First-principles data

WC-type ZrS [P$\bar{6}$m2], -1% biaxial strain in the (10-10) plane
functional: r2SCAN+SOC
volume: 18 Å³/atom
measured: unstrained ZrS (P4/nmm): volume 19.88 Å³/atom (diffraction)